Computed values

According to the study of adsorption in HSE06 (starting from r2SCAN's structures), the (11-21) face of HfNiGa (#189) (remark: on one of two sides that nearly tie) has a hybrid-DFT (HSE06) adsorption energy for *O of -2.35 eV, a hybrid-DFT (HSE06) adsorption energy for *N of -1.79 eV and a ΔΔE_ads(N − O) from HSE06 hybrid DFT of 0.564 eV.

At the r2SCAN+rVV10 level, face-centered cubic Au (spin-unpolarized) shows an atomic volume of 17.2 A^3/atom. In experiments on Au (Fm-3m), the volume is 16.96 Å³/atom (diffraction).

At the r2SCAN level, the (101) face of Y4C5 (#10) shows a surface energy γ of 1.15 J/m².

At the r2SCAN+rVV10 level, NdSb3Se6 (#11) (remark: 4f moments left out) shows a magnetization M of 0.00 Bohr magnetons per atom.

At the G0W0@r2SCAN level, Mg3ZnSe4 (#215) (start: r²SCAN) shows a minimum direct G0W0 band gap (r2SCAN starting point) of 4.04 eV and an Eg,dir − Eg (G0W0 on r2SCAN) of 0.00 eV.

According to LDA, YHfN2 (#166) has a B0 of 240 GPa.

At the r2SCAN level, a dilute Sb dopant in HfRhGe2 (#55) shows a solution enthalpy ΔH_sol of antimony of 0.55 eV, a solution energy of Sb at the solubility limit of 0.92 eV, a misfit volume of Sb of 6.7 Å^3 and a solution enthalpy difference (at saturation minus from the element) of 0.37 eV.

At the r2SCAN level, Sc4AuS2 (#63) shows a B0 of 97 GPa.

At the r2SCAN level, the (100) face of Sc4MgRh (#216) shows a surface energy γ of 1.28 J/m².

At the RPBE level, the (001) face of La6Fe9Al5 (#140) (remark: on (001), next to Al and La) shows a DFT-RPBE energy of side-by-side N2 dissociation products of -3.77 eV.

According to r2SCAN, the (001) face of MgTi4N5 (#87) (remark: on (001), next to N and Ti) has a DFT-r2SCAN reaction barrier for H2 dissociation starting from the free molecule and clean surface of 0.687 eV, an Ea(H2* dissociation, r2SCAN) of 0.76 eV, a r2SCAN saddle-point energy for H2 dissociation of 0.69 eV and a r2SCAN energy of H2 fragments coadsorbed on neighboring sites of 0.50 eV.

According to r2SCAN, the (101) face of YPd2Si2 (#139) has a workfunction of 3.44 eV.

According to r2SCAN, ZrSbH (#129) has an atomic volume of 15.9 A^3/atom.

According to r2SCAN+rVV10, Na2CdS2 (#72) has a magnetization M of 0.00 Bohr magnetons per atom.

According to r2SCAN, Rb2Ga4O7 (#162) has a magnetization M of 0.00 Bohr magnetons per atom.

According to r2SCAN, Sc2SCl2 (#166) has a calculated density of 2.99 g/cm^3, a ΔE vs. competing phases of -14 meV per atom, a cohesive energy of the solid of 4.94 eV/atom and an electronic DOS g(EF) of 0.42 per eV per atom.

According to the study of adsorption in HSE06 (starting from r2SCAN's structures), the (110) surface of zinc-blende AlAs (F-43m) has a hybrid-DFT (HSE06) adsorption energy for *O of 0.41 eV, a hybrid-DFT (HSE06) adsorption energy for *S of -0.02 eV and a ΔΔE_ads(O − S) from HSE06 hybrid DFT of 0.43 eV.

According to r2SCAN+U, CuTi5Nb18O36 (P1) has an atomic volume of 13.1 A^3/atom.

At the r2SCAN level, NiGa2 (Fm-3m) shows a computed energy band gap of 0.00 eV.

According to r2SCAN, Dy4S3Br (#194) has an elongation of the equilibrium crystal shape of 1, a particle flatness (Wulff model) of 6.77, a surface area fraction of the dominant form on the equilibrium crystal shape of 78 %, a mean specific surface energy of the Wulff polyhedron of 0.26 J/m², an energy of formation for a particle 5 nanometres in size of -1.904 eV/atom and an A({0001})/A_total from the Wulff construction of 77.5 %.

According to r2SCAN, Ti4O5 (#87) has an atomic volume of 10.1 A^3/atom.

At the the study of a defect (r2SCAN, against HSE06's band edges) level, interstitial H in OsSe2 (#58) shows a formation energy of the defect with the Fermi level at mid-gap, under growth conditions that favour it of 1.42 eV.

According to PBEsol, at 300 K with vibrations, scheelite-type BaMoO4 (I41/a) has a PBEsol volume at room temperature including vibrational effects of 16.59 A^3/atom. As measured, it has a volume of 16.67 Å³/atom (298 K, diffraction).

According to HSE06 with spin-orbit coupling where it matters, at 300 K, Zn2Ti3O8 (P63mc) has a density of states effective mass for electrons mde with the HSE06 hybrid functional of 7.14 m0.